## Cd2HgZnSTe3 in Amm2
TASK results
electron effective mass: 0.14 m_e

## KSeO₄ in P1̄
HISS results
computed smallest direct gap: 7.112 eV

## L21 Co₂MnGa, uniaxial [110] strain of +1.6%
PBEsol results
volume: 11 Å³ per atom

## francium rubidium tantalum oxide (FrRb₂TaO₄) in I4̄2m
MS1 results
heat of formation: -2.3 eV per atom

## nickel monoaluminide in P2₁3
SevenNet-l3i5 (machine-learned potential) results
volume: 12 Å³ per atom
observed: NiAl (Pm-3m): volume 11.96 Å³/atom (diffraction)

## ordered Si₀.₅Ge₀.₁₂₅Sn₀.₃₇₅ in R3m, (0001) biaxial strain, ε∥ = +2%, ε⊥ = 0
PET-OMAD-S (machine-learned potential) results
lowest q = 0 optical phonon frequency ν_opt (minus sign if imaginary): 28.83 cm⁻¹

## ordered Nb₀.₅Ta₀.₅W₂ in Cmmm
PBEsol results
lowest q = 0 optical phonon frequency ν_opt (minus sign if imaginary): 147.7 cm⁻¹
electron-phonon coupling strength λ: 0.158
electron mean free path λ (300 K): 28.48 nm

## barium indium germanide (BaInGe) in P3m1
PET-OMAD-S (machine-learned potential) results
heat of formation: -0.5 eV per atom

## strontium magnesium antimonide (SrMgSb) in I4/mmm
HSE06 results
heat of formation: -0.8 eV per atom

## indium gallium antimonide (InGa₅Sb₆) in R3, biaxially strained by +1% in the (0001) plane
r2SCAN results
unit-cell parameter a: 7.645 Å
c: 21.55 Å
D_calc: 5.453 g/cc
mean nearest-neighbor separation: 2.681 Å
minimum first-shell distance around In: 2.809 Å
first-shell In bond distance (max.): 2.819 Å

## Ni5PtCu4Ga2 in C2/m
MACE-MPA-0 (machine-learned potential) results
transverse sound velocity vt of the polycrystalline aggregate: 2.532 km s⁻¹
θD from elastic constants: 367.4 K

## W₂Al intermetallic in I4/mmm
HSE06 results
remark: doubtful: the average over energy may be far from the value at the Fermi level itself, and can even change the other way
electronic density of states near the Fermi level (within about 0.4 eV): 0.507 states/eV per atom